DFT results

When rhombohedral bismuth selenide in R-3m, #166 is calculated with HSE06, intrinsic part, bands filled at 300 K, the spin Hall conductivity (HSE06) is -1 ħ/e S/cm and the HSE06 intrinsic SHC for a spin current polarized along its flow direction is 17 ħ/e S/cm.

We ran r2SCAN on ZrNb3C4 in I4/mmm and found that its signed spin polarisation of the current (majority +, minority −) is 0.00 %, its minimum directional plasma frequency is 5.14 eV, its largest principal plasma frequency is 6.64 eV, its bulk resistivity times mean free path, ρ0λ is 9.4 10⁻¹⁶ Ω m², its resistivity times electron mean free path along the axis where the product is smallest is 8.4 10⁻¹⁶ Ω m² and its worst-axis ρλ product is 12.1 10⁻¹⁶ Ω m².

When DyTiFe5Co6 in Imm2, #44 is calculated with r2SCAN+DMFT at 600 K with a fixed double counting, the relative change in resistivity for a tenfold reduction in the assumed scattering rate is 7 % and the paramagnetic DMFT electronic thermal conductivity at 600 K is 14.9 W/(m K).

When V8Ru in R-3 is calculated with r2SCAN, the G-modulus is 51 GPa and the Young's modulus is 142 GPa.

When Cs2SnSe3 in C2/m, #12 is calculated with r2SCAN+rVV10, the cell volume per atom is 39.4 Å^3/atom. In the lab, it shows a volume of 41.20 Å³/atom (diffraction).

When Sr2ZnAl3 in Cm, #8 is calculated with r2SCAN, the λ × mean-squared phonon energy from r2SCAN (SOC correction included, if any) is 139 meV² and the Allen-Dynes logarithmic average frequency ωln (r2SCAN, any SOC correction included) is 17.1 meV.

When Pt6AuSn in Fm-3m is calculated with r2SCAN, the G-modulus is 44.3 GPa and the Young's modulus is 125 GPa.

When Sc3SeS2 in P63mc, #186 is calculated with r2SCAN, the net magnetization is 0.00 Bohr magnetons per atom.

When a (100)-oriented surface of HgZn2Se3 in Imm2, #44 is calculated with r2SCAN+rVV10, the VBM depth below vacuum is 5.81 eV.

We ran r2SCAN+rVV10 on a (0001)-oriented surface of Mg2Al2Te2Se3 in P-3m1, #164 and found that its specific surface energy is 0.12 J m-2.

We ran Boltzmann equation in r2SCAN on strontium hexagallate in P63mc, #186 and found that its fraction of the phonon thermal conductivity carried by interband tunneling at room temperature (r2SCAN BTE) is 37.70 % and its mean fractional phonon linewidth ⟨Γ/ω⟩ at room temperature from r²SCAN is 4.9 %.

When RbLiMnTe2 in I-4m2, #119 is calculated with HSE06, the computed Eg is 2.76 eV.

We ran HSE06 on calcium stannate in R-3, #148 and found that its computed smallest direct gap is 4.92 eV and its bandgap calculated with spin–orbit coupling (SOC) is 4.65 eV. In experiments on it, the band gap is 4.4 eV (powder, optical absorption).

When Zn3MnFe8O16 in P-4m2, #115 is calculated with r2SCAN+U, the mass density is 5.21 g/cc and the ΔE vs. competing phases is 0 meV/atom.

We ran r2SCAN on Y2ZrN3 in P-3m1, #164 and found that its formation energy from the elements is -1.97 eV per atom.

When CoPdAs4 in P2/m, #10 is calculated with r2SCAN, the minimum over directions of the r2SCAN phonon-limited resistivity ρ at room temperature is 25.07 μΩ cm.